First-principles data

CsK2Au3S3 (Cmcm)
functional: HSE06
calculated minimum direct band gap: 3.10 eV

bismuth oxyselenide (Bi₂O₂Se) (I4/mmm)
functional: r2SCAN+rVV10
formation energy from the elements: -1.1 eV per atom
experiment: formation enthalpy = -437.7 kJ/mol (298 K, temperature dependence of measured decomposition pressure)

SrMo₂Ge₂ (I4/mmm)
functional: r2SCAN
volume: 20 Å³ per atom

Ba2TiTaO6 (Fm-3m)
functional: r2SCAN
shear elastic modulus: 101 GPa
E: 254 GPa